cubic CrRuRhSb (space group F-43m, No. 216) by r²SCAN -> formation energy per atom -0.2 eV atom⁻¹
Li4CoF7 (space group F-43m) by r2SCAN+U -> maximum on-site magnetic moment 3.19 Bohr magnetons, volume magnetization μ0M 0.00 T, energy of the lowest non-ferromagnetic order relative to the ferromagnetic state -2 meV per magnetic atom
Nowotny–Juza LiCdAs by r2SCANh -> net magnetization 0.0 μ_B/atom
FeCo3 (space group Fm-3m) by r²SCAN -> bulk modulus B0 204 GPa
tetragonal FeNi₂Pt (space group P4/mmm, No. 123) by r²SCAN -> self-consistent r2SCAN anisotropy field 3.1 T, self-consistent magnetic hardness factor κ at the r2SCAN level 1.13, theoretical maximum BH product from self-consistent r2SCAN calculations 307 kJ/m³, magnetization μ_0M (r2SCAN) 1.24 T
FeCrF7 (space group Imma) by r2SCAN+U -> theoretical E_gap 1.1 eV
La2OsO5 (space group I4/m) by GGA-PBE -> net magnetization 0.0 μ_B/atom
trigonal magnesium fluoroborate (Mg(BF₄)₂) (space group P-3m1, No. 164) by vdW-DF-cx -> formation energy per atom -3.1 eV atom⁻¹
cubic CePt₃ (111) (space group Pm-3m, No. 221) by r²SCAN -> surface energy γ 1.4 J/m2
rhombohedral silicon hexaboride (SiB₆) (space group R-3m, No. 166) by GGA-PBE -> shear modulus 50 GPa, Young's modulus 136 GPa [experiment: SiB6 (orthorhombic, Pnnm): Young's modulus 330 GPa]
rhombohedral Na₃AuS₂ (space group R-3c, No. 167) by GGA-PBE -> volume per atom 24 Å³/atom [experiment: volume 23.31 Å³/atom (diffraction)]
cubic RbRuO₃ (space group Fd-3m, No. 227) by r²SCAN -> formation energy per atom -1.3 eV atom⁻¹
cubic Rb₂AgSbCl₆ (space group Fm-3m, No. 225) by r²SCAN -> formation energy per atom -1.5 eV atom⁻¹
rhombohedral Ce₂Mn₂Cu₁₅ (space group R-3m, No. 166) by GGA-PBE -> net magnetization 0.0 μ_B/atom
alpha-tin(II) selenide by r2SCAN+rVV10 -> net magnetization 0.0 μ_B/atom
rhombohedral BaGe₆ (space group R-3c, No. 167) by r²SCAN -> density 5.41 g/cm3, formation energy with respect to competing phases 142 meV atom⁻¹, cohesive energy 3.74 eV atom⁻¹, density of states at the Fermi level 0.25 per eV per atom
trigonal TlTeBrCl₆ (space group P3m1, No. 156) by r2SCAN+rVV10 -> density 3.14 g/cm3, formation energy with respect to competing phases 55 meV atom⁻¹, cohesive energy 2.33 eV atom⁻¹
orthorhombic Be₂CoO₃ (space group Cmc2₁, No. 36), double counting: following, kelvin: 600 by PBEsol+DMFT at 600 K, paramagnetic -> paramagnetic bandgap Eg calculated with DMFT 5.1 eV, maximum single-axis long-lived local moment of the paramagnetic phase from DMFT 2.9 Bohr magnetons, maximum instantaneous local moment along a single axis (DMFT) 2.89 Bohr magnetons
orthorhombic rubidium magnesium triiodide (RbMgI₃) (space group Pnma, No. 62) by r2SCAN+rVV10 -> theoretical E_gap 3.9 eV
orthorhombic FeAlO₃ by r2SCAN+U -> bulk modulus B0 200 GPa
KPd2F5 (space group Imma) by r²SCAN -> volume per atom 16 Å³/atom
rhombohedral PbGeF₆ (space group R-3m, No. 166) by r2SCANh -> formation energy per atom -2.7 eV atom⁻¹
monoclinic WMoH₂Br₄ (space group C2/m, No. 12) by r2SCAN+U -> theoretical E_gap 2.3 eV
Gd2Ir11B7 (space group Pm) by r²SCAN -> formation energy per atom -0.5 eV atom⁻¹